First-principles data

| crystal | symmetry | case | observed | method | remark | result |
|---|---|---|---|---|---|---|
| orthorhombic iron tetraboride | - | - | - | DFT-r2SCAN | - | spin polarisation of the current, negative for the minority spin 0.00 %; lowest plasma frequency of any direction 2.37 eV; highest plasma frequency of any direction 3.24 eV; resistivity times mean free path 19.4 10⁻¹⁶ Ω m²; resistivity times mean free path, along the best axis 16.9 10⁻¹⁶ Ω m²; resistivity times mean free path, along the worst axis 27.4 10⁻¹⁶ Ω m² |
| tricalcium tungstate (Ca3WO6) | No. 148 | - | - | r2SCAN+U | - | density 4.79 g/cm³; energy above competing phases -58 meV/atom |
| PdNiTe | No. 62 | (210) surface plane, no spin | - | DFT-r2SCAN | - | surface energy 0.6 J/m² |
| C1b NiMnSb | - | - | - | G0W0 from PBEsol | - | lifetime of electrons at 2 eV by G0W0 from PBEsol 5.1 fs; inelastic mean free path of electrons at 2 eV by G0W0 from PBEsol 2.1 nm; inelastic mean free path of electrons at 5 eV by G0W0 from PBEsol 1.4 nm; lifetime of holes at 2 eV by G0W0 from PBEsol 7.8 fs; inelastic mean free path of holes at 2 eV by G0W0 from PBEsol 1.0 nm; ratio of majority to minority electrons' paths at 2 eV by G0W0 from PBEsol 4.1 |
| antifluorite dilithium oxide | - | (111) surface plane | - | DFT-r2SCAN | - | ionization potential 4.1 eV |
| FeSrSbO5 | No. 15 | - | - | HSE06, on the structure from r2SCAN | - | electronic permittivity 3.69 |
| GaGd3O6 | No. 36 | - | - | DFT-r2SCAN | - | shear modulus 62 GPa; Young's modulus 163 GPa |
| L21 InZrPd2 | - | - | - | DFT-r2SCAN | - | volume 18 Å³ per atom |
| Ca2FePdO6 | P21/c | - | - | r2SCAN, calibrated | - | isomer shift of ⁵⁷Fe 0.19 mm/s |
| MnIn2F6 | Imma | - | - | r2SCAN+rVV10 with independent particles and HSE06's gap, where absorption reaches 1 per μm | - | photon energy at which absorption reaches 1 per μm 3.55 eV |
| ZnPt3Hf2 | No. 99 | (110) surface plane | - | DFT-r2SCAN | - | surface energy 1.5 J/m² |
| Sr3GeBr2 | No. 71 | - | - | r2SCAN's bands fitted to HSE06's (with spin-orbit coupling) | - | band gap of the bands used, in HSE06 with spin-orbit coupling 0.47 eV |
| glaserite-type V2ScK3O8 | - | - | - | DFT-r2SCAN | - | density 3.06 g/cm³; energy above competing phases -32 meV/atom; cohesive energy 5.55 eV/atom |
| Ga3Y2 | No. 139 | - | - | r2SCAN, from the Fermi surface | - | mean plasma frequency 5.36 eV |
| Mg2TeS | No. 122 | - | - | r2SCAN+rVV10 | - | bulk modulus 49 GPa |
| CuZr4As | No. 97 | - | - | DFT-r2SCAN | - | computed band gap 0.0 eV |
| chalcopyrite silver gallium ditelluride | - | - | volume = 29.51 Å³/atom (diffraction) | r2SCANh | - | volume 31 Å³ per atom |
| MgZnS2 | Pna21 | - | - | DD-r2SCANH with spin-orbit coupling | - | computed band gap 4.9 eV |
| Sc2Ir6B | Fm-3m | (331) surface | - | DFT-PBEsol | - | work function 4.6 eV |
| Sc2GaTe | P63/mmc | - | - | DFT-r2SCAN | - | shear modulus 36 GPa; Young's modulus 91 GPa |
| In8Pd6Li | No. 221 | (210) surface plane | - | DFT-r2SCAN | - | surface energy 0.9 J/m² |
| BaMnS2 | Pnma | - | - | DFT-r2SCAN | - | largest atomic moment 4.02 μB; magnetisation 0.00 T; lead of parallel spins over the best other order -150 meV per magnetic atom |
| kesterite CZSiS | No. 82 | - | - | AMSET without the carriers' screening of phonons (r2SCAN's bands fitted to HSE06's, with spin-orbit coupling) | - | mobility of electrons at 300 K by AMSET 273 cm²/(V s); peak power factor with electrons at 300 K by AMSET 5.6 μW/(cm K²); Seebeck coefficient with 10¹⁹ electrons per cm³ at 300 K by AMSET -177 μV/K; peak figure of merit with electrons at 300 K for an assumed lattice 0.14; mobility of electrons at 300 K by AMSET along the second-best axis 328 cm²/(V s); rate at which polar phonons scatter electrons in the pure crystal at 300 K 16.3 per ps |
| MnSb2O4 | P42/mbc | - | - | DFT-HSE06 | without scattering by spins | lattice thermal conductivity along a at 300 K by the Boltzmann equation in HSE06 1.95 W/(m K); lattice thermal conductivity along b at 300 K by the Boltzmann equation in HSE06 1.95 W/(m K); lattice thermal conductivity along c at 300 K by the Boltzmann equation in HSE06 3.21 W/(m K); mean lattice thermal conductivity with one isotope of each element at 300 K by the Boltzmann equation in HSE06 2.38 W/(m K); lattice thermal conductivity in its best direction at 300 K by the Boltzmann equation in HSE06 3.21 W/(m K) |